Ru4IrRhSi2 [#115]; PBEsol; density: 11.66 g/cm³; mean distance to the nearest neighbour: 2.531 Å; lattice constant a: 4.492 Å; lattice constant c: 5.331 Å; mean distance from the Ru site to its 8 nearest neighbours: 2.603 Å
ordered Ba0.75Ca0.25O [#65]; MACE-MPA-0 (machine-learned potential); shear modulus (Hill average): 38.64 GPa; Young's modulus (Hill average): 97.95 GPa; Poisson's ratio (Hill average): 0.268; longitudinal speed of sound in a polycrystal: 4.756 km/s; transverse speed of sound in a polycrystal: 2.680 km/s; elastic Debye temperature: 327.5 K
Al6Te2Se3S [#156], under biaxial strain of -1% in the (0001) plane; PBEsol+D3; hole mass (harmonic mean over directions): 0.312 m_e
Sc8FeCu2 [#12]; PBEsol; density of states within about 0.4 eV of the Fermi level: 0.854 states/eV per atom
VCu2Ge [#139], under uniaxial strain of -1% in the [110] direction; r2SCAN; lattice constant a: 3.566 Å; lattice constant c: 8.101 Å; density: 8.080 g/cm³; mean distance to the nearest neighbour: 2.510 Å; shortest distance from Ge to its first shell of neighbours: 2.510 Å; longest distance from Ge to its first shell of neighbours: 2.698 Å
Sc4RhCu2Ga [R-3m]; PET-OMat-S (machine-learned potential); formation energy: -0.6 eV per atom
MnCoAl2 [#123]; HSE06; magnetic moment: 1.2 μB per atom
Ti2NbRuN4 [#187]; r2SCAN+D3(BJ)-ATM; theoretical band gap: 0.0 eV
RbNbO3 [#160], constrained to the KNbO3 lattice; HSE06; mean distance to the nearest neighbour: 2.053 Å; mean distance from the Rb site to its 12 nearest neighbours: 2.842 Å
Cs2Ag2ZrSe4 [#21], C222 ordering, 50% unlike pairs; r2SCAN; volume: 31 Å³ per atom
Pt3CuGe6 [R-3m], +2% uniaxial strain along [0001]; optB88-vdW; density of states within about 0.2 eV of the Fermi level: 0.349 states/eV per atom
Mn3Ge [#221], +1.5% shear, axes [001] and [110]; PBEsol+DMFT; largest lasting moment of a d shell in the paramagnet: 1.924 μB; largest instantaneous moment of a d shell: 2.611 μB
Sc3CoGa3Ge2 [#189]; LDA; density of states within about 0.2 eV of the Fermi level: 0.291 states/eV per atom
ordered GaSe0.75S0.25 [#186], under uniaxial strain of +2.4% in the [1-100] direction; rev-vdW-DF2; electron effective mass: 0.11 electron masses
SnO [#62]; rev-vdW-DF2; bulk modulus: 18 GPa; vs experiment: SnO (P4/nmm): bulk modulus 35 GPa (powder, energy-dispersive X-ray diffraction under pressure)
Pd3Au3In2 [Pmmm]; TASK; reflectance at 589 nm: 59.67 %; refractive index at 589 nm: 2.512; extinction coefficient at 589 nm: 3.547; refractive index at 193 nm: 1.434; extinction coefficient at 193 nm: 1.728
HfMo2Se4Te2 [#8]; r2SCAN (remark: doubtful: it includes the strain energy of another functional's geometry); formation energy: -0.7 eV per atom
ordered Mn2HgSe0.5Te2.5 [#8], constrained to the Cd4Hg2SeTe5 lattice; r2SCAN; mean distance to the nearest neighbour: 2.767 Å; mean distance from the Mn site to its 4 nearest neighbours: 2.789 Å
MnSe2 [#166]; rev-vdW-DF2; density of states within about 0.2 eV of the Fermi level: 0.570 states/eV per atom; spin polarisation near the Fermi level: -28.38 %; largest spin moment on one atom: 2.750 μB; vs experiment: MnSe2 (pyrite, Pa-3): ordered moment 5 μB (for Mn)
cubic NaTaO3 [Pm-3m]; HSE06; bulk modulus: 219 GPa
Ca3HfTiO7 [#107], pressure: 4 GPa; r2SCAN; change in volume: -2.386 %
CoRu8 [#139]; r2SCAN; volume: 13 Å³ per atom
PdNi3B2 [#42], under uniaxial strain of -2% in the [100] direction; LDA; density of states within about 0.2 eV of the Fermi level: 0.607 states/eV per atom
CaAg2SnSe4 [#121], constrained to the CaAg2SnS4 lattice; PBEsol+D3; theoretical band gap: 0.9 eV